Computed values

1. Co3W (space group P-6m2, hexagonal), (0001) face: r2SCAN surface energy per unit area 2.23 J m⁻²
2. Ag2CdS4Si (space group Pc, monoclinic), (010) face: r2SCAN surface energy per unit area 0.28 J m⁻²
3. Ga2In6O8Pt (space group Fm-3m, cubic): r2SCAN V/N 14.8 Å^3/atom
4. Zr(SO4)2 (space group Pnma): HSE06 calculated electronic band gap 5.52 eV
5. Ba2Ge3Zn5 (space group Ibam, orthorhombic): r2SCAN shear modulus G 36 GPa, Young's modulus of elasticity 90 GPa
6. KCuMg3V3O12 (space group C2/c): r2SCAN+U K_0 106 GPa
7. Ca3CrS5 (space group P63/mcm, hexagonal), (11-20) face: r2SCAN workfunction 3.68 eV
8. InTe (space group R3m): HSE06+D3 calculated direct gap E_g^dir 1.00 eV, calculated band gap in the presence of spin-orbit coupling 0.76 eV, crystallographic density D_x 5.94 g cm⁻³, formation energy with respect to competing phases -21 meV per atom; vs experiment: InTe (I4/mcm): band gap = 0.22 eV (polycrystal, optical absorption), density = 6.29 g/cm³ (298 K)
9. MgO8Zn7 (space group P3m1, trigonal): DD-r2SCANH with spin-orbit coupling calculated electronic band gap 3.76 eV
10. In3O12Sb5 (space group I-43m, cubic): evGW0 from r2SCAN minimum direct band gap (evGW0) 4.15 eV
11. CdLi2O4Ti (space group P2/c, monoclinic): r2SCANh (remark: without LO-TO splitting) top zone-centre optical mode 715 cm^-1
12. LiSbSr (space group Pnma, orthorhombic): evGW0 from r2SCAN minimum direct band gap (evGW0) 1.69 eV
13. Cs2F6InNa (space group Fm-3m, cubic): r2SCAN largest longitudinal-mode acousto-optic figure of merit 2.14 10⁻¹⁵ s³/kg, maximum Brillouin figure of merit n⁷p²/(ρv) 43.5 10⁻⁹ m² s/kg, orientation-averaged dn/dp 8.61 10⁻³ per GPa, maximum stress-optic constant C 0.86 per TPa
14. Al7Cu2Y3 (space group R-3m, rhombohedral), (01-12) face: r2SCAN workfunction 3.79 eV
15. InS3Sc6 (space group P21/m, monoclinic), (10-3) face: r2SCAN workfunction 3.44 eV
16. Ruddlesden-Popper Ba2ZrO4 (space group I4/mmm), wavelength: 193, thickness: 2000, diameter: 50, bias: 3, gap: HSE06, bands: semilocal, electron mobility: 16: a device simulation on DFT inputs (remark: with an input set by hand) electron mobility (μ_e) in the PD 16.0 cm²/(V s)
17. Tl2CdGeTe4 (space group I-42m): Boltzmann equation in the hybrid HSE06 mean relative phonon linewidth at 300 K (BTE, HSE06) 18.03 %
18. AlGa2InO6 (space group Pna21, orthorhombic), (001) face: r2SCAN (remark: may be polar) surface energy per unit area 1.62 J m⁻²
19. CInZr3 (space group Pm-3m, cubic): r2SCAN total magnetic moment per atom 0.00 μB/atom
20. Hf2NTi (space group Immm, orthorhombic): r2SCAN current spin polarisation (positive for majority spin) 0.00 %, lowest plasma frequency ω_p along any direction 2.85 eV, ħω_p (largest principal component) 4.66 eV, bulk resistivity times mean free path, ρ_0λ 16.6 10⁻¹⁶ Ω m², ρ_0λ along the optimal transport axis 9.6 10⁻¹⁶ Ω m², (ρλ)_max (worst axis) 28.8 10⁻¹⁶ Ω m²
21. Mn5Ti4V3 (space group Amm2, orthorhombic), (120) face: r2SCAN surface energy per unit area 2.33 J m⁻²
22. pyrochlore Dy2O7Ti2: HSE06 (remark: 4f levels left out) calculated direct gap E_g^dir 4.50 eV
23. Sc7Al3 (space group Immm): r2SCAN (remark: the magnetic order is undecided) largest atomic magnetic moment 0.34 μB, magnetisation μ_0M 0.16 T, absolute DOS spin polarization at E_F 49 %, energy of the lowest non-ferromagnetic order relative to the ferromagnetic state 3 meV per magnetic atom
24. CO5Ti4 (space group C2/m, monoclinic): r2SCAN+rVV10 K_0 153 GPa